DFT results

When InGaAl4Sb6 (indium gallium aluminum antimonide) [P3m1] (biaxial ε_∥ = -0.8%, (0001) plane) is calculated with GGA-PBE, the E_strain is 1.388 meV atom⁻¹ and the direction-averaged in-plane stress σ_ip (positive for tension) is -0.870 GPa.
We ran PET-OMat-S+D3(BJ) (machine-learned potential) on B1 sodium bromide (biaxially strained by +2.4% in the (001) plane, cell otherwise fixed) and found that its lowest Γ-point phonon frequency excluding acoustic modes (imaginary reported as negative) is 120.7 cm^-1.
We ran GGA-PBEsol on MnPd2 intermetallic [Pnma] (biaxial ε_∥ = -1%, (001) plane) and found that its longest center-to-vertex distance in the Mn coordination polyhedron is 2.810 Å and its perpendicular strain ε_⊥ along the (001) normal is 0.822 %.
When cubic perovskite magnesium metastannate is calculated with GW (G0W0 from PBE), the calculated lowest direct bandgap is 3.156 eV.
When W4SeTe7 [P3m1] (-3% [1-100] uniaxial strain, lateral dimensions fixed) is calculated with revTPSS, the m_e* is 0.42 m₀.
When NaAuRe2O8 [I-4] is calculated with GGA-PBEsol, the D_calc is 7.291 g/cc, the avg. NN distance r_NN is 1.865 Å, the lattice constant a is 5.390 Å, the c is 11.29 Å and the average of the 4 shortest interatomic distances from the Na site is 2.454 Å.
When MnReS4 (manganese rhenium sulfide) [P2/m] is calculated with PET-OMat-S (machine-learned potential) (remark: without LO-TO splitting), the highest optical phonon frequency at Γ is 443 cm^-1.
Experiment gives unstrained BN (hexagonal, P63/mmc) a band gap of 6.0 eV (direct). When h-BN [P63/mmc] (+2% uniaxial strain along [11-20]) is calculated with HSE06@PBE, the calculated band-gap energy is 4.7 eV.
When LuScO3 [P3m1] is calculated with HSE, the calculated lowest direct bandgap is 5.671 eV.
When Ga2Al2P3As [Amm2] is calculated with GW (G0W0 from PBEsol), the calculated lowest direct bandgap is 2.153 eV.
We ran LDA on Lu2GaP3 (lutetium gallium phosphide) [P-6m2] and found that its D_calc is 7.509 g/cc, its avg. NN distance r_NN is 2.645 Å, its lattice constant a is 3.725 Å, its c is 9.431 Å and its average of the 8 shortest interatomic distances from the Lu site is 2.819 Å.
When Cs2NaNiF6 (cesium sodium nickel fluoride) [Fm-3m] is calculated with GGA-PBE, the atomic volume is 17 Å³/atom.
We ran GGA-PBE on Ba2Mn2OSe2F2 [I4/mmm] (AFM, alternating (101) planes) and found that its atomic volume is 20 Å³/atom.
When TiSi2GeO8 [P-1] (at 12 GPa) is calculated with GLLB-SC (remark: doubtful), the m_e* is 2.20 m₀.
When a sheet of WHfS3Se (on the lattice of WMoS3Se) is calculated with LDA, the N(E) within ~0.2 eV of E_F is 0.491 states/eV per atom.
We ran GGA-PBE on Tm6Co2In intermetallic [Immm] and found that its lattice constant a is 9.299 Å, its unit-cell parameter b is 9.453 Å and its c is 9.859 Å.
When ZrTa2C3 (zirconium tantalum carbide) [P-3m1] is calculated with r²SCAN, the lattice constant a is 3.213 Å, the c is 15.74 Å, the D_calc is 11.54 g/cc, the avg. NN distance r_NN is 2.258 Å, the shortest center-to-vertex distance in the Zr coordination polyhedron is 2.308 Å and the longest center-to-vertex distance in the Zr coordination polyhedron is 2.338 Å.
We ran MACE-MPA-0 (machine-learned potential) on Ge5C [Imm2] and found that its atomic volume is 19 Å³/atom.
When BaSrRu2O6 (barium strontium ruthenium oxide) [Amm2] is calculated with MACE-MPA-0 (machine-learned potential) (remark: without LO-TO splitting), the highest optical phonon frequency at Γ is 526 cm^-1.
We ran SCAN on cubic lead zirconate and found that its m_e* is 0.28 m₀.
We ran WC on ZrTiSe4 (zirconium titanium selenide) [P-4m2] (remark: doubtful: it includes the strain energy of another functional's geometry) and found that its ΔE_f is -0.9 eV/atom.
We ran CHGNet 0.3.0 (machine-learned potential) on cubic BaNbO3 and found that its polycrystalline longitudinal sound velocity is 5.636 km s⁻¹, its S-wave velocity of the polycrystalline material is 2.764 km s⁻¹ and its Debye temperature (elastic) is 380.6 K.
We ran Stillinger-Weber (force field) on Zn2SeTe [P-4m2] and found that its Hill-averaged shear modulus G_H is 31.71 GPa, its VRH-averaged elastic modulus E is 83.39 GPa, its single-crystal elastic constant C11 is 126.2 GPa, its single-crystal elastic constant C12 is 46.80 GPa, its single-crystal elastic constant C13 is 57.49 GPa and its single-crystal elastic constant C33 is 101.6 GPa.
Experiment gives unstrained Sb (A7 (Sb-I), R-3m) a highest zone-centre phonon of 149.8 cm⁻¹ (300 K, Raman spectroscopy). We ran CHGNet 0.3.0 (machine-learned potential) on rhombohedral Sb [R-3m] (+2% biaxial strain in the (0001) plane, other dimensions held) (remark: without LO-TO splitting) and found that its highest optical phonon frequency at Γ is 90 cm^-1.